Calculated properties

SrMn2NiAs2 (P2/c) | r2SCAN | magnetic moment: 0.0 μB/atom
HgIBr (Pmn21) | r²SCAN+rVV10 | formation energy: -0.4 eV/atom
CaF2-type CoSi2 | PBE | formation energy: -0.5 eV/atom [measured: formation enthalpy = -102.93 kJ/mol, or -0.35559 eV/atom]
AgScP2Se6 (P-31c) | r²SCAN+rVV10 | density: 4.71 g/cm³ | energy above competing phases: -55 meV/atom | cohesive energy: 3.70 eV/atom
Cs2CdCl4 (P21/m) | PBE | formation energy: -1.7 eV/atom [measured: Cs2CdCl4 (I4/mmm): formation enthalpy = -1326 kJ/mol (powder, 298.1 K, solution calorimetry)]
BeNi2TbSi (I4mm, no. 107) | PBE (remark: 4f moments left out) | magnetic moment: 0.0 μB/atom
CrVO2 (P2/c) | r²SCAN+U (remark: the magnetic order is undecided) | magnetic moment: 0.5 μB/atom
α-FeF3 | r²SCAN+U | lead of parallel spins with both orders on one structure: -141.8 meV per magnetic atom | change of the lead of parallel spins for each 1% more volume: -1.84 meV per magnetic atom | size of the moments with parallel spins over that in the opposed order: 1.01 | excess volume of parallel spins over the opposed order: -2.89 % | share of the antiparallel order's lead that 1% more volume takes away: -1.3 % | lead of the antiparallel order, with both orders on one structure: 142 meV per magnetic atom
Fr2YBr5 (P4/mmm) | r²SCAN+rVV10 | formation energy: -2.1 eV/atom
AuPdCs3O4 (P1, no. 1) | a learned potential, on a structure that the potential relaxed and DFT didn't | volume by a learned potential, on a structure that it relaxed and DFT didn't: 24.00 Å³ per atom | formation energy by a learned potential, on a structure that it relaxed and DFT didn't: -1.001 eV per atom | energy above rivals by a learned potential, on a structure that it relaxed and DFT didn't: 46 meV per atom
Th2URe2 (P4/mbm) | r2SCAN | volume: 23 Å³/atom
RaCaCO3F2 (P63/mmc, no. 194) | PBEsol | density: 5.46 g/cm³
CoSr4O5 (Cmcm, no. 63) | r2SCAN | density: 5.11 g/cm³ | cohesive energy: 5.20 eV/atom
Bi2LaLiRb2 (P-4m2, no. 115) | HSE06 | theoretical band gap: 1.4 eV
CoBa4O5 (P4/nmm, no. 129) | r2SCAN | volume: 19 Å³/atom
Fe2OsO6 (P-31m) | r2SCAN | density: 7.28 g/cm³ | cohesive energy: 5.22 eV/atom | states at Fermi level: 0.124 per eV per atom
GaLiSi2O6 (P21/c, no. 14) | r2SCAN | volume: 10 Å³/atom [measured: volume = 10.05 Å³/atom (200 K, diffraction)]
LiCdGa3Sb4 (I222) | r²SCAN+rVV10 | density: 5.54 g/cm³ | energy above competing phases: 62 meV/atom | cohesive energy: 2.81 eV/atom
SnPtNp (F-43m, no. 216) | r²SCAN+rVV10 | volume: 25 Å³/atom
SrZn2P2 (P-3m1) | LAK | volume: 21 Å³/atom
WVMg2O6 (P1, no. 1) | r²SCAN+U | largest atomic moment: 1.54 μB | magnetisation: 0.33 T | lead of parallel spins over the best other order: 4 meV per magnetic atom
Ir2BeSi (Fm-3m) | r2SCAN | magnetic moment: 0.0 μB/atom
pyrargyrite Ag3SbS3 (R3c, no. 161) | r²SCAN+rVV10 | density: 5.86 g/cm³ | energy above competing phases: 15 meV/atom | cohesive energy: 3.27 eV/atom [measured: density = 5.85 g/cm³ (pyrargyrite, 298 K)]
CdTl3SbO5 (P-1, no. 2) | r²SCAN+rVV10 | formation energy: -1.2 eV/atom
AuNaCO3 (Pnma, no. 62) | DD-r²SCANH with spin-orbit coupling | theoretical band gap: 2.9 eV
Al3Mn (Pm-3m, no. 221) | r2SCAN | formation energy: -0.2 eV/atom [measured: Al3Mn (phase not stated): formation enthalpy = -15.3 kcal/mol (298 K)]
PdIr2Hf (P4/mmm, no. 123) | r2SCAN | magnetic moment: 0.0 μB/atom
CsScSe2O6 (R-3m, no. 166) | PBE | formation energy: -1.7 eV/atom
FeNaO2 (C2/c, no. 15) | r²SCAN+U | largest atomic moment: 3.68 μB | magnetisation: 0.00 T | lead of parallel spins over the best other order: -307 meV per magnetic atom [measured: FeNaO2 (R-3m): saturation moment per atom = 1.25 μB (in a saturating field, pulsed-field magnetization to 25 T); FeNaO2 (β, Pna21): ordered moment = 4.2 μB (for Fe, 290 K)]
rock-salt NiO, element: Ni | PBEsol+U+V | mean U by linear response: 7.51 eV | mean V to the ligands by linear response: 0.69 eV | d share of the valence-band top by PBEsol+U+V: 15 %
γ-ZrH (P42/mmc) | PBE | shear modulus: 26 GPa | Young's modulus: 72 GPa
BeCO3 (C2221, no. 20) | r²SCAN0 | theoretical band gap: 10.9 eV